Calculated properties

With DFT-PBEsol, we obtain for rhombohedral ZrVCSi [R3m, #160] a volume of 13.5 Å³/atom.
Calculations on low-temperature 4H-SrMnO3 ((001) plane strained biaxially by +1.5%) with DFT-PBEsol (remark: not the ground state) yield a volume of 11.8 Å³/atom. Experimentally, unstrained SrMnO3 (P63/mmc) has a volume of 11.64 Å³/atom (diffraction).
With DFT-PBEsol, we obtain for orthorhombic TiVGe2 [Pmmm, #47] a volume of 14.7 Å³/atom.
Calculations on orthorhombic SnZrTi2O8 [Pmm2, #25] with DFT-PBEsol yield a volume of 10.5 Å³/atom.
Calculations on trigonal Ta3Pb3C4Ge2 [P3m1, #156] with rev-vdW-DF2 yield a volume of 19.2 Å³/atom.
With PET-OMat-S (machine-learned potential), we obtain for TaW [Cmmm] a volume of 17.1 Å³/atom.
Calculations on rhombohedral LiOsO3 [R-3c, #167] with LAK yield a volume of 10.1 Å³/atom.
Calculations on Ge8S3Se2Te3 [C2/m] (at 6 GPa) with DFT-PBE yield a volume of 21.2 Å³/atom.
Calculations on Na6ZnSb2 [C2/m] with PET-MAD-S 1.6 (machine-learned potential) yield a volume of 27.6 Å³/atom.
With SevenNet-l3i5 (machine-learned potential), we obtain for monoclinic AgCuGeS3 [Cm, #8] a volume of 20.8 Å³/atom.
With PET-OMAD-S (machine-learned potential), we obtain for rhombohedral GaBP2 [R3m, #160] ((0001) plane strained biaxially by -1%) a volume of 15.3 Å³/atom.
Calculations on SnGe2Se3 [C2/m] with DFT-PBE yield a volume of 24.4 Å³/atom.
Calculations on cubic antiperovskite Na3OBr with DFT-PBE yield a volume of 19.6 Å³/atom.
With MACE-MPA-0+D3(BJ) (machine-learned potential), we obtain for thortveitite-type Mg2As2O7 a volume of 12.1 Å³/atom. In experiments on it, the volume is 11.77 Å³/atom (diffraction).
Calculations on AgTe3 [Im-3m] (-0.75% uniaxial strain along [111]) with MACE-MPA-0 (machine-learned potential) yield a volume of 28.9 Å³/atom. As measured, unstrained AgTe3 (R3m) has a volume of 28.44 Å³/atom (diffraction).
Calculations on monoclinic HfNb2TiC4 [C2/m, #12] ((100) plane strained biaxially by -1%) with DFT (LDA) yield a volume of 10.7 Å³/atom.
Calculations on ZrGeSi2O8 [P2/m] with DFT-PBE yield a volume of 9.7 Å³/atom.
Calculations on Mg3CdCu4O8 [Amm2] with DFT-PBE yield a volume of 11.9 Å³/atom.
With PET-MAD-S 1.6+D3(BJ) (machine-learned potential), we obtain for tetragonal ordered InP0.8Sb0.2 [I-4m2, #119] (uniaxially strained by +2% along [100]) a volume of 27.2 Å³/atom.
Calculations on rhombohedral ordered Mg0.5Zn0.5O [R-3m, #166] with PET-OMAD-S (machine-learned potential) yield a volume of 9.5 Å³/atom.
With DFT-PBEsol, we obtain for tetragonal Ba2HfO4 [I4/mmm, #139] a volume of 16.5 Å³/atom.
Calculations on moissanite-6H (SiC) ((0001) plane strained biaxially by +0.8%) with PET-OMAD-S (machine-learned potential) yield a volume of 10.5 Å³/atom. Experiment gives unstrained SiC (6-layer polytype, P63mc) a volume of 10.36 Å³/atom (diffraction).
With PBE+D3(BJ), we obtain for monoclinic ZrSnS2Se2 [Pm, #6] ((100) plane strained biaxially by +3.6%) a volume of 24.6 Å³/atom.
Calculations on Cs4CdNi3F12 [R-3m] with PBE+U yield a volume of 17.4 Å³/atom. Measurements on it find a volume of 16.70 Å³/atom (diffraction).
Calculations on rhombohedral Ga5AlP2As4 [R3, #146] (under 4 GPa pressure) with DFT-PBEsol yield a volume of 20.8 Å³/atom.
Calculations on h-BN [P6_3/mmc, #194] ((0001) plane strained biaxially by -2.4%) with r2SCAN+rVV10 yield a volume of 8.4 Å³/atom. When unstrained BN (P63/mmc) is measured, the volume is 9.04 Å³/atom (diffraction).
With PET-OMAD-S (machine-learned potential), we obtain for tetragonal Li2Mg3As2Te [P4/mmm, #123] a volume of 20.0 Å³/atom.
With DFT-PBEsol, we obtain for monoclinic ordered Sn0.5Si0.5O2 [P2, #3] ((001) plane strained biaxially by -2%) a volume of 14.4 Å³/atom.
With rev-vdW-DF2, we obtain for Ge4SSeTe2 [Pm] (-1% biaxial strain in the (001) plane) a volume of 25.1 Å³/atom.
With DFT-PBEsol, we obtain for trigonal Hf3TiNb2N6 [P-3m1, #164] ((0001) plane strained biaxially by -0.75%) a volume of 10.7 Å³/atom.
Calculations on rhombohedral MgZnSn2O6 [R3, #146] with MACE-MPA-0+D3(BJ) (machine-learned potential) yield a volume of 11.5 Å³/atom.
Calculations on GaAlSb2 [C2/m] (-2% biaxial strain in the (001) plane) with PET-OMAD-S (machine-learned potential) yield a volume of 22.3 Å³/atom.